DFT results

Task: estimate the r²SCAN+rVV10 result for SnSTe (space group P2/m, no. 10).
Answer: mass per unit volume 5.493 g/cc, average nearest-neighbour interatomic distance 2.709 Å, lattice parameter along the a axis 6.483 Å, cell length b 3.895 Å, lattice parameter c 6.685 Å and β (conventional cell) 94.32 deg

Q: What does DFT-PBEsol give for MnCo2Pd (space group P3m1)?
A: The mass per unit volume is 9.414 g/cc, the average nearest-neighbour interatomic distance is 2.484 Å, the lattice parameter along the a axis is 2.642 Å, the lattice parameter c is 8.150 Å and the ⟨d⟩ from the Mn site to its 12 NNs is 2.608 Å.

Q: What does DFT-r2SCAN give for NbW₂Al (space group I4₁/amd, no. 141)?
A: The mass per unit volume is 12.56 g/cc, the average nearest-neighbour interatomic distance is 2.729 Å, the lattice parameter along the a axis is 6.501 Å and the lattice parameter c is 12.20 Å.

Q: What does r²SCAN+D3(BJ) give for Ti₃SSe₅ (space group Cm, no. 8)?
A: The mass per unit volume is 4.924 g/cc, the average nearest-neighbour interatomic distance is 2.496 Å, the lattice parameter along the a axis is 13.45 Å, the cell length b is 3.511 Å, the lattice parameter c is 8.554 Å and the β (conventional cell) is 107.7 deg.

Task: estimate the DFT-HSE06 result for ordered Hg₀.₄Mg₀.₆Se₀.₆Te₀.₄ (space group Cm, no. 8).
Answer: mass per unit volume 5.327 g/cc, average nearest-neighbour interatomic distance 2.640 Å, lattice parameter along the a axis 14.66 Å, cell length b 4.420 Å, lattice parameter c 10.73 Å and β (conventional cell) 120.0 deg

Q: What does DFT-r2SCAN give for Mn2IrNi3Ga2 (space group P-4m2)?
A: The mass per unit volume is 10.20 g/cc, the average nearest-neighbour interatomic distance is 2.528 Å, the lattice parameter along the a axis is 3.971 Å, the lattice parameter c is 6.377 Å and the ⟨d⟩ from the Ni site to its 8 NNs is 2.536 Å.

Q: What does DFT-PBEsol give for monoclinic fergusonite LuNbO₄?
A: The mass per unit volume is 7.854 g/cc, the average nearest-neighbour interatomic distance is 1.945 Å, the lattice parameter along the a axis is 6.941 Å, the cell length b is 10.78 Å, the lattice parameter c is 5.026 Å and the β (conventional cell) is 131.7 deg.
In experiments on it, a = 6.981, b = 10.827, c = 5.041 Å (single crystal, single-crystal X-ray diffraction, on the paper's own axes).

Task: estimate the DFT-r2SCAN result for Hg₂Li₂SrP₂ (space group R3̄m, no. 166).
Answer: mass per unit volume 6.386 g/cc, average nearest-neighbour interatomic distance 2.690 Å, lattice parameter along the a axis 4.304 Å, lattice parameter c 27.45 Å and ⟨d⟩ from the Hg site to its 11 NNs 3.097 Å

Task: estimate the DFT-r2SCAN result for Sc₃FeS₆ (space group R3̄, no. 148).
Answer: mass per unit volume 3.070 g/cc, average nearest-neighbour interatomic distance 2.469 Å, lattice parameter along the a axis 10.61 Å, lattice parameter c 12.76 Å and ⟨d⟩ from the S site to its 4 NNs 2.557 Å

Task: estimate the DFT-r2SCAN result for Y₅CSe₄ (space group I4/m, no. 87).
Answer: mass per unit volume 5.674 g/cc, average nearest-neighbour interatomic distance 2.659 Å, lattice parameter along the a axis 8.949 Å, lattice parameter c 5.645 Å and ⟨d⟩ from the Y site to its 6 NNs 2.842 Å

Q: What does DFT-r2SCAN give for Ti₂NbMoSi₄ (space group Pmmm, no. 47)?
A: The mass per unit volume is 5.584 g/cc, the average nearest-neighbour interatomic distance is 2.551 Å, the lattice parameter along the a axis is 3.498 Å, the cell length b is 4.509 Å, the lattice parameter c is 7.484 Å and the ⟨d⟩ from the Mo site to its 12 NNs is 2.772 Å.

Task: estimate the DFT-r2SCAN result for TaNb2W4Cu (space group R-3m).
Answer: mass per unit volume 14.96 g/cc, average nearest-neighbour interatomic distance 2.689 Å, lattice parameter along the a axis 4.496 Å, lattice parameter c 22.18 Å and ⟨d⟩ from the Cu site to its 8 NNs 2.746 Å

Q: What does DFT-r2SCAN give for SrNiGa₆ (space group P4/mmm, no. 123)?
A: The mass per unit volume is 6.416 g/cc, the average nearest-neighbour interatomic distance is 2.588 Å, the lattice parameter along the a axis is 4.276 Å, the lattice parameter c is 7.991 Å and the ⟨d⟩ from the Ni site to its 8 NNs is 2.495 Å.

Task: estimate the DFT-r2SCAN result for BaGe₃O₄ (space group P6̄2c, no. 190).
Answer: mass per unit volume 5.124 g/cc, average nearest-neighbour interatomic distance 2.016 Å, lattice parameter along the a axis 7.417 Å, lattice parameter c 5.704 Å and ⟨d⟩ from the Ge site to its 3 NNs 1.937 Å

Q: What does DFT-PBEsol give for Pt₄AgPdPb₂ (space group I4/mmm, no. 139)?
A: The mass per unit volume is 17.19 g/cc, the average nearest-neighbour interatomic distance is 2.883 Å, the lattice parameter along the a axis is 5.792 Å, the lattice parameter c is 8.116 Å and the ⟨d⟩ from the Pb site to its 12 NNs is 2.887 Å.

Task: estimate the DFT-r2SCAN result for LaCoGa₂ (space group Cmcm, no. 63).
Answer: mass per unit volume 7.157 g/cc, average nearest-neighbour interatomic distance 2.606 Å, lattice parameter along the a axis 4.284 Å, cell length b 17.38 Å, lattice parameter c 4.203 Å and average distance from the Ga site to its first coordination shell 2.439 Å

Task: estimate the DFT-HSE06 result for LiAlO2 (space group Cm).
Answer: mass per unit volume 2.385 g/cc, average nearest-neighbour interatomic distance 1.771 Å, lattice parameter along the a axis 8.664 Å, cell length b 6.034 Å, lattice parameter c 7.184 Å and β (conventional cell) 102.2 deg
Experimentally, LiAlO2 (γ, P41212) has a density of 2.615 g/cm³.

Task: estimate the DFT-r2SCAN result for ordered HgGeP₀.₅As₁.₅ (space group Pc, no. 7).
Answer: mass per unit volume 6.753 g/cc, average nearest-neighbour interatomic distance 2.451 Å, lattice parameter along the a axis 6.985 Å, cell length b 8.383 Å, lattice parameter c 7.031 Å and β (conventional cell) 106.7 deg

Task: estimate the DFT-r2SCAN result for ScNbCoSi2 (space group C2/m).
Answer: mass per unit volume 5.663 g/cc, average nearest-neighbour interatomic distance 2.409 Å, lattice parameter along the a axis 9.555 Å, cell length b 3.875 Å, lattice parameter c 9.160 Å and β (conventional cell) 119.0 deg

Task: estimate the DFT-r2SCAN result for Cr₄Ga (space group I4/m, no. 87).
Answer: mass per unit volume 7.820 g/cc, average nearest-neighbour interatomic distance 2.448 Å, lattice parameter along the a axis 6.390 Å, lattice parameter c 2.888 Å and ⟨d⟩ from the Ga site to its 14 NNs 2.666 Å

Q: What does DFT-PBEsol give for Co₃Pt₂Pd₅ (space group P4/mmm, no. 123)?
A: The mass per unit volume is 13.48 g/cc, the average nearest-neighbour interatomic distance is 2.603 Å, the lattice parameter along the a axis is 2.683 Å, the lattice parameter c is 18.81 Å and the ⟨d⟩ from the Co site to its 12 NNs is 2.622 Å.

Q: What does DFT-r2SCAN give for CuAl (space group Pm-3m)?
A: The mass per unit volume is 5.824 g/cc, the average nearest-neighbour interatomic distance is 2.559 Å, the lattice parameter along the a axis is 2.955 Å and the ⟨d⟩ from the Cu site to its 8 NNs is 2.559 Å.
Experimentally, CuAl (η, C2/m) has a density of 5.31 g/cm³.

Task: estimate the DFT-PBEsol result for CdAsP (space group R3m, no. 160).
Answer: mass per unit volume 6.026 g/cc, average nearest-neighbour interatomic distance 2.579 Å, lattice parameter along the a axis 3.508 Å, lattice parameter c 16.93 Å and ⟨d⟩ from the Cd site to its 12 NNs 3.225 Å

Task: estimate the HSE06+D3 result for C₇H₄BrNS (space group P2₁, no. 4).
Answer: mass per unit volume 1.930 g/cc, average nearest-neighbour interatomic distance 1.255 Å, lattice parameter along the a axis 4.032 Å, cell length b 9.716 Å, lattice parameter c 9.486 Å and β (conventional cell) 97.51 deg